First-principles data

Calculations on HfVGe₂ (Imm2, orthorhombic) with GGA-PBEsol (remark: without LO-TO splitting) yield a top optical phonon of 311 cm-1.

Calculations on 2H-AgAlO₂ (uniaxial [0001] strain of +2%) with GGA-PBEsol (remark: without LO-TO splitting) yield a top optical phonon of 766 cm-1. Measurements on unstrained AgAlO2 (3-layer polytype, R-3m) find a highest zone-centre phonon of 711 cm⁻¹ (powder, Raman).

With GGA-PBEsol, we obtain for Ba₂SrO₃ (Immm, orthorhombic) (uniaxial [010] strain of +1.5%) (remark: without LO-TO splitting) a top optical phonon of 329 cm-1.

With GGA-PBEsol, we obtain for Ta3HfV2C6 (P4mm) (remark: without LO-TO splitting) a top optical phonon of 739 cm-1.

With r²SCAN, we obtain for InGa₅N₆ (P3m1, trigonal) (remark: without LO-TO splitting) a top optical phonon of 736 cm-1.

Calculations on Ta₂NbV₃Mn₆ (Cmmm, orthorhombic) (+2% (010) biaxial strain) with GGA-PBEsol (remark: without LO-TO splitting) yield a top optical phonon of 331 cm-1.

With PET-MAD-S 1.6 (machine-learned potential), we obtain for RbZn₅ (P6/mmm, hexagonal) (remark: without LO-TO splitting) a top optical phonon of 194 cm-1.

With GGA-PBEsol, we obtain for LaZn₂Ge₂ (C2/m, monoclinic) (remark: without LO-TO splitting) a top optical phonon of 204 cm-1.

With GAM, we obtain for RaInO₆I (P312, trigonal) (remark: without LO-TO splitting) a top optical phonon of 672 cm-1.

Calculations on MgCd₂S₂Te (P3m1, trigonal) (at a pressure of 6 GPa) with HISS (remark: without LO-TO splitting) yield a top optical phonon of 346 cm-1.

With HSE06, we obtain for SrCaCo₄Ge₄ (Cmmm, orthorhombic) (remark: without LO-TO splitting) a top optical phonon of 309 cm-1.

Calculations on CsKAuP (Ama2, orthorhombic) with MACE-MPA-0 (machine-learned potential) (remark: doubtful: it relaxed to a cell whose proportions differ from the given one's by over 8%; without LO-TO splitting) yield a top optical phonon of 289 cm-1.